Calculations on Mg2Pb3As3 (space group P4mm) with PBEsol yield a volume of 24 Å³ per atom.
Calculations on InAlS3 (space group R3c) with PBE yield a volume of 20 Å³ per atom.
Calculations on HAlO2 (space group R3m) with PBEsol yield a volume of 8 Å³ per atom. In the lab, HAlO2 (Pnma) shows a volume of 7.38 Å³/atom (diffraction).
Calculations on B1 PbSe ((001) in-plane biaxial strain of -1.6%) with PW91 yield a volume of 29 Å³ per atom. As measured, unstrained PbSe (Fm-3m) has a volume of 28.71 Å³/atom (diffraction).
With PET-OMat-S (machine-learned potential), we obtain for Pb2MnHgO4 (space group P4/mmm) (pressure: 5 GPa) a volume of 16 Å³ per atom.
Calculations on Pb2SSe (space group P-3m1) with SevenNet-l3i5 (machine-learned potential) yield a volume of 35 Å³ per atom.
With PBEsol, we obtain for GeTi3O8 (space group R3m) a volume of 23 Å³ per atom.
Calculations on NbMo2N3 (space group P-6m2) (-0.5% biaxial strain in the (10-10) plane) with PBEsol yield a volume of 10 Å³ per atom.